DFT results

Q: What does HSE06 give for triclinic Mo2Ag2O7 (P-1, triclinic) (remark: doubtful: the cell may not be fully relaxed)?
A: The mean atomic volume is 14.3 Å³ per atom.
In the lab, it shows a volume of 13.37 Å³/atom (diffraction).

Q: What does SevenNet-0 (machine-learned potential) give for NiAs-type PdTe?
A: The mean atomic volume is 22.2 Å³ per atom.
Measurements on it find a volume of 21.17 Å³/atom (diffraction).